HfTaGe (Ima2) / PBEsol / polycrystalline longitudinal elastic wave velocity v_l: 4.868 km/s / transverse acoustic velocity v_T in polycrystalline form: 2.845 km/s / elastic Debye temperature θ_D: 361.8 K
fcc Ir, -0.8% uniaxial strain along [110] / PBEsol / density of states within about 0.2 eV of the Fermi energy: 0.891 states/eV per atom / average v_F: 8.044 10⁵ m/s / directionally averaged bare plasma frequency: 10.80 eV / bulk resistivity × MFP, directional mean: 3.667 10⁻¹⁶ Ω m² / energy relative to the unstrained structure: 1.806 meV per atom / σ_uniaxial (tensile > 0): -5.253 GPa; vs lab value: Ir (Fm-3m): product of resistivity and mean free path = 3.8 10⁻¹⁶ Ω m² (film, 295 K, by Fuchs' model, Fuchs-Sondheimer fit of resistivity against thickness)
NbWS2Se2 (R3m, No. 160) / SCAN+rVV10 / density of states within about 0.2 eV of the Fermi energy: 0.455 states/eV per atom
ZnAu2Sc2Ag3 (P-4m2, No. 115) / r2SCAN / formation energy: -0.41 eV atom⁻¹
Ta2TiSi2 (P4/mbm, No. 127) / PBEsol+DMFT / largest screened d-shell local moment in the paramagnetic phase: 0.057 μ_B / max. d-shell μ_inst: 1.592 μ_B / m*/m_band: 1.070
Sc3CPb (Pm-3m, No. 221) / LDA / formation energy: -0.80 eV atom⁻¹
Ti2ZrTe6 (P-31m, No. 162) / r2SCAN+rVV10 / average volume per atom: 28.5 Å³/atom
Ca2IrNi (R3m) / r2SCAN+D3(BJ) / formation energy: -0.22 eV atom⁻¹
NiAs-type PtSn (P63/mmc) / revTPSS / average volume per atom: 20.1 Å³/atom; vs lab value: volume = 19.78 Å³/atom (diffraction)
MoW2N6 (C222) / BEEF-vdW / m_e*: 0.25 m₀
Ru6TiTa (P4/mmm, No. 123) / HSE06 / density of states within about 0.2 eV of the Fermi energy: 0.912 states/eV per atom
CuAu-ordered InCuS2, -0.5% biaxial strain in the (001) plane / BEEF-vdW / energy relative to the unstrained structure: 0.280 meV per atom / ⟨σ_∥⟩ (tension positive): -0.356 GPa